First-principles data

According to GGA-PBEsol, ZrMoCS [#156] (P3m1 ordering, 50% unlike pairs) has a density of 6.950 g/cm³, a mean distance to the nearest neighbour of 2.304 Å, a lattice constant a of 3.330 Å and a lattice constant c of 23.01 Å.

At the GGA-PBE level, PdCuIn [P3m1] shows a density of 9.719 g/cm³, a mean distance to the nearest neighbour of 2.664 Å, a lattice constant a of 4.375 Å, a lattice constant c of 2.936 Å and a mean distance from the Pd site to its 14 nearest neighbours of 2.943 Å.

According to r2SCAN meta-GGA, LiGa3 [#221] has a density of 5.604 g/cm³, a mean distance to the nearest neighbour of 2.829 Å, a lattice constant a of 4.001 Å and a mean distance from the Ga site to its 12 nearest neighbours of 2.829 Å.

According to GGA-PBEsol, Al3NAs2 [#44] has a density of 3.814 g/cm³, a mean distance to the nearest neighbour of 2.097 Å, a lattice constant a of 3.690 Å, a lattice constant b of 11.24 Å, a lattice constant c of 5.136 Å and a mean distance from the N site to its 4 nearest neighbours of 1.981 Å.

At the GGA-PBEsol level, La2ZnSiO6 [#123] shows a density of 6.957 g/cm³, a mean distance to the nearest neighbour of 1.987 Å, a lattice constant a of 3.819 Å, a lattice constant c of 7.649 Å and a mean distance from the Si site to its 6 nearest neighbours of 1.835 Å.

According to GGA-PBEsol, Mn2HgTe3 [#119] (remark: not the ground state) has a density of 6.078 g/cm³, a mean distance to the nearest neighbour of 2.713 Å, a lattice constant a of 4.496 Å, a lattice constant c of 18.74 Å and a mean distance from the Mn site to its 4 nearest neighbours of 2.698 Å.

At the r2SCAN meta-GGA level, cubic perovskite potassium germanium iodide shows a density of 3.961 g/cm³, a mean distance to the nearest neighbour of 3.200 Å, a lattice constant a of 5.910 Å and a mean distance from the K site to its 12 nearest neighbours of 4.179 Å.

According to GGA-PBEsol, GaAlPN [#25] has a density of 3.903 g/cm³, a mean distance to the nearest neighbour of 2.063 Å, a lattice constant a of 3.488 Å, a lattice constant b of 3.530 Å, a lattice constant c of 4.895 Å and a mean distance from the N site to its 4 nearest neighbours of 2.011 Å.

At the GGA-PBEsol level, CrGeSeTe [#160] shows a density of 6.358 g/cm³, a mean distance to the nearest neighbour of 2.722 Å, a lattice constant a of 3.942 Å, a lattice constant c of 19.28 Å and a mean distance from the Cr site to its 3 nearest neighbours of 2.636 Å.

At the GGA-PBEsol level, Ti2NbN3 [I4/mmm] shows a density of 6.557 g/cm³, a mean distance to the nearest neighbour of 2.093 Å, a lattice constant a of 3.023 Å, a lattice constant c of 12.78 Å and a mean distance from the Nb site to its 6 nearest neighbours of 2.148 Å.

According to GGA-PBE, Pb4S3Se [#65] has a density of 7.518 g/cm³ and a mean distance to the nearest neighbour of 3.008 Å.

According to GGA-PBEsol, Co4NiSn10 [#139] has a density of 8.555 g/cm³, a mean distance to the nearest neighbour of 2.642 Å, a lattice constant a of 4.335 Å, a lattice constant c of 30.61 Å and a mean distance from the Sn site to its 4 nearest neighbours of 2.653 Å.

According to r2SCAN meta-GGA, InGaO3 [#155] has a density of 6.929 g/cm³, a mean distance to the nearest neighbour of 2.026 Å, a lattice constant a of 5.268 Å, a lattice constant c of 13.91 Å and a mean distance from the O site to its 4 nearest neighbours of 2.101 Å.

According to PBE+D3(BJ), AgBiAsI [#160] has a density of 7.826 g/cm³, a mean distance to the nearest neighbour of 2.879 Å, a lattice constant a of 4.155 Å, a lattice constant c of 22.08 Å and a mean distance from the As site to its 6 nearest neighbours of 2.855 Å.

In the lab, TlCl (Fm-3m) shows a density of 6.37 g/cm³ (NaCl structure). In the lab, TlCl (Fm-3m) shows a = 6.3 Å (film). According to GGA-PBEsol, B1 thallium chloride has a density of 6.287 g/cm³, a mean distance to the nearest neighbour of 3.164 Å, a lattice constant a of 6.328 Å and a mean distance from the Tl site to its 6 nearest neighbours of 3.164 Å.

In the lab, unstrained CdO (Fm-3m) shows a density of 8.15 g/cm³ (293 K, crystalline). At the GGA-PBEsol level, zinc-blende cadmium oxide ((110) biaxial strain, ε = -1%) shows a density of 6.577 g/cm³, a mean distance to the nearest neighbour of 2.191 Å, a shortest distance from O to its first shell of neighbours of 2.191 Å, a longest distance from O to its first shell of neighbours of 2.194 Å and a strain normal to the (110) plane of 1.336 %.

Experimentally, MgTe (wurtzite, P63mc) has a density of 3.85 g/cm³. According to GGA-PBE, NiAs-type magnesium telluride [#194] has a density of 4.732 g/cm³, a mean distance to the nearest neighbour of 2.987 Å, a lattice constant a of 4.232 Å, a lattice constant c of 6.875 Å and a shortest distance from Mg to another atom of 2.987 Å.

According to GGA-PBEsol, HfTa3C4 [#221] has a density of 14.26 g/cm³, a mean distance to the nearest neighbour of 2.237 Å, a lattice constant a of 4.475 Å and a mean distance from the Hf site to its 6 nearest neighbours of 2.237 Å.

According to GGA-PBEsol, Be3ZnSe4 [#160] has a density of 4.638 g/cm³, a mean distance to the nearest neighbour of 2.243 Å, a lattice constant a of 3.719 Å, a lattice constant c of 36.62 Å and a mean distance from the Se site to its 4 nearest neighbours of 2.283 Å.

According to r2SCAN meta-GGA, Cd5ZnS6 [#8] has a density of 4.657 g/cm³, a mean distance to the nearest neighbour of 2.457 Å, a lattice constant a of 7.094 Å, a lattice constant b of 12.31 Å, a lattice constant c of 7.098 Å and a β of the conventional cell of 109.4 °.

At the PBE+D3(BJ) level, BiSbSe3 [#160] shows a density of 6.939 g/cm³, a mean distance to the nearest neighbour of 2.865 Å, a lattice constant a of 4.083 Å, a lattice constant c of 28.22 Å and a mean distance from the Se site to its first shell of neighbours of 2.928 Å.

According to GGA-PBEsol, Li2TaNbP2I2 [P-6m2] has a density of 6.399 g/cm³, a mean distance to the nearest neighbour of 2.559 Å, a lattice constant a of 3.553 Å, a lattice constant c of 42.98 Å and a mean distance from the I site to its 6 nearest neighbours of 3.061 Å.

According to GGA-PBEsol, BaCaMg4Sb4 [#10] has a density of 4.255 g/cm³, a mean distance to the nearest neighbour of 2.944 Å, a lattice constant a of 7.783 Å, a lattice constant b of 4.702 Å, a lattice constant c of 8.123 Å and a β of the conventional cell of 90.28 °.

At the DFT-LDA level, ZrAlPb2 [#51] shows a density of 9.640 g/cm³, a mean distance to the nearest neighbour of 2.984 Å, a lattice constant a of 8.312 Å, a lattice constant b of 4.245 Å, a lattice constant c of 5.200 Å and a mean distance from the Al site to its 12 nearest neighbours of 3.221 Å.

At the rev-vdW-DF2 level, SbB2N3 [#42] shows a density of 4.542 g/cm³, a mean distance to the nearest neighbour of 1.561 Å, a lattice constant a of 6.134 Å, a lattice constant b of 8.758 Å, a lattice constant c of 5.046 Å and a mean distance from the Sb site to its 3 nearest neighbours of 2.176 Å.

At the GGA-PBEsol level, AuTlMn3O8 [#8] shows a density of 7.772 g/cm³, a mean distance to the nearest neighbour of 1.921 Å, a lattice constant a of 11.05 Å, a lattice constant b of 5.774 Å, a lattice constant c of 4.930 Å and a β of the conventional cell of 109.4 °.

According to GGA-PBE, MgSiAs2 (magnesium silicon arsenide) [#33] has a density of 3.481 g/cm³, a mean distance to the nearest neighbour of 2.432 Å, a lattice constant a of 6.913 Å, a lattice constant b of 8.377 Å, a lattice constant c of 6.663 Å and a mean distance from the As site to its 4 nearest neighbours of 2.510 Å.

When VN (Fm-3m) is measured, the density is 6.1 g/cm³ (given as specific gravity). At the GGA-PBE level, VN (vanadium nitride) [#186] shows a density of 5.022 g/cm³, a mean distance to the nearest neighbour of 1.868 Å, a lattice constant a of 3.009 Å, a lattice constant c of 5.478 Å and a shortest distance from V to another atom of 1.868 Å.

In experiments on unstrained Ca (Fm-3m), the density is 1.54 g/cm³ (given as relative density). According to GGA-PBE, fcc calcium [#225] (uniaxially strained by -3% along [001]) has a density of 1.582 g/cm³, a mean distance to the nearest neighbour of 3.877 Å, a shortest distance from Ca to its first shell of neighbours of 3.877 Å, a longest distance from Ca to its first shell of neighbours of 3.962 Å and a mean transverse strain of 1.352 %.

According to rev-vdW-DF2, Ga2NCl [#31] has a density of 4.408 g/cm³, a mean distance to the nearest neighbour of 2.177 Å, a lattice constant a of 3.102 Å, a lattice constant b of 10.40 Å, a lattice constant c of 4.411 Å and a mean distance from the Ga site to its first shell of neighbours of 2.238 Å.

At the GGA-PBE level, Mg4ZnSe5 [#12] shows a density of 4.497 g/cm³, a mean distance to the nearest neighbour of 2.723 Å, a lattice constant a of 12.85 Å, a lattice constant b of 3.876 Å, a lattice constant c of 9.492 Å and a β of the conventional cell of 119.4 °.

In experiments on Co (Fm-3m), the density is 8.8 g/cm³ (fcc, 298 K) and a = 3.544 Å (fcc, high-temperature phase). At the GGA-PBEsol level, Co (cobalt) [#225] shows a density of 9.409 g/cm³, a mean distance to the nearest neighbour of 2.450 Å, a lattice constant a of 3.465 Å and a mean distance from the Co site to its 12 nearest neighbours of 2.450 Å.